Computed values

[hybrid DFT (HSE06)] (110) Pd2Au2Cu surface (C2/m, No. 12), 7.1-Å-thick slab: calculated bandgap = 0.00 eV
[hybrid DFT (HSE06)] ScAuSn, (10-10) film, about 8 Å thick (on the ordered crystal's own axes), with Pd for the outermost Au: calculated bandgap = 0.00 eV
[DFT (PBEsol)] LaAl3O6 (C2/c, No. 15): calculated bandgap = 3.95 eV
[r2SCAN+SOC] (10-10) Ti6CuTe2 surface (P-62m, No. 189), 12.2-Å-thick slab: calculated bandgap = 0.00 eV
[DFT (r2SCAN)] Sr2PbSn3Se9 (C2, No. 5): calculated bandgap = 0.00 eV
[WC] Y2AlCo3 (R-3m, No. 166): calculated bandgap = 0.00 eV
[DFT-LDA] ScCu2Si (Cmcm, No. 63): calculated bandgap = 0.00 eV
[hybrid DFT (HSE06)] Mg3La4Sc, (110) film, about 11 Å thick, with Y for the outermost La: calculated bandgap = 0.00 eV
[MS1] ThPbI6 (P-31c, No. 163): calculated bandgap = 2.57 eV
[DFT (r2SCAN)] (001) Hf2TiNi2 surface (Immm, No. 71), 4.2-Å-thick slab: calculated bandgap = 0.00 eV
[r2SCANh] Y4Hf3O12 (P-1, No. 2): calculated bandgap = 6.04 eV
[hybrid DFT (HSE06)] Y4SbP2Bi (P4/mmm, No. 123): calculated bandgap = 0.00 eV
[hybrid DFT (HSE06)] V3PdCu (I4mm, No. 107): calculated bandgap = 0.00 eV
[r2SCAN0] Bi2SeTe2 (C2/m, No. 12): calculated bandgap = 1.35 eV [observed: Bi2SeTe2 (kawazulite, rhombohedral tetradymite-type, R-3m): band gap 0.3 eV (single crystal, 295 K, infrared reflectance with Kramers-Kronig analysis)]
[hybrid DFT (HSE06)] (11-20) face-centered cubic Au surface, 10.3-Å-thick slab: calculated bandgap = 0.00 eV [observed: bulk Au (Fm-3m): band gap 0 eV (a metal, no gap)]
[r2SCAN+SOC] NbW4 (C2/m), (110) surface, 4.2 Å film: calculated bandgap = 0.00 eV
[hybrid DFT (HSE06)] SiN2 (Pa-3, No. 205): calculated bandgap = 6.89 eV
[HSE06+D3] Hf3S4SeTe (Cm, No. 8), ultrathin sheet, thickness 1 layer: calculated bandgap = 0.78 eV
[DFT (r2SCAN)] PdTeO3 (P21/m, No. 11), ultrathin sheet, 2L: calculated bandgap = 1.15 eV
[PBEsol+DMFT] (110) TiFe2Rh surface (F-43m, No. 216), 4.2-Å-thick slab: calculated bandgap = 0.00 eV
[DFT (r2SCAN)] (101) ScCuOS surface (P4/nmm, No. 129), 6.6-Å-thick slab (remark: doubtful: the cells may differ in a second way, such as a distortion that only some of them made, so their differences needn't come from the stated change): calculated bandgap = 1.36 eV
[hybrid DFT (HSE06)] (110) TaMn4Al3 surface (P4/mmm, No. 123), 8.5-Å-thick slab: calculated bandgap = 0.00 eV
[hybrid DFT (HSE06)] (100) SrPdAuSn2 surface (P4/nmm, No. 129), 7.0-Å-thick slab: calculated bandgap = 0.00 eV
[BEEF-vdW] Mg2GeS2Te (Cm): calculated bandgap = 0.81 eV